Computed values

GeSi7C8 (P3m1) by DFT-LDA (remark: without LO-TO splitting) => top zone-centre optical mode 941 cm⁻¹
GeSi3 (R3m) by DFT (PBE) (remark: without LO-TO splitting) => top zone-centre optical mode 482 cm⁻¹ [measured: Si0.75Ge0.25 (diamond-type random alloy, Fd-3m): highest zone-centre phonon 502 cm⁻¹ (film, 300 K, Raman scattering)]
S2TeZn3 (P3m1) by DFT (PBEsol) (remark: without LO-TO splitting) => top zone-centre optical mode 328 cm⁻¹
Ga2AlAs3 (Imm2), +0.8% biaxial strain in the (001) plane by PBE+D3(BJ) (remark: without LO-TO splitting) => top zone-centre optical mode 358 cm⁻¹
Bi2Se2Te, sheet, +0.8% biaxial strain in its plane by CHGNet 0.3.0 (machine-learned potential) (remark: without LO-TO splitting) => top zone-centre optical mode 98 cm⁻¹
GeSi2Sn (Pmm2), +3% biaxial strain parallel to (001) by DFT (PBE) (remark: without LO-TO splitting) => top zone-centre optical mode 400 cm⁻¹
NiPtSi (I-4m2) by MACE-MPA-0 (machine-learned potential) (remark: without LO-TO splitting) => top zone-centre optical mode 314 cm⁻¹
AlGa2P3 (P3m1), +2.4% biaxial strain parallel to (0001) by r2SCAN meta-GGA (remark: without LO-TO splitting) => top zone-centre optical mode 462 cm⁻¹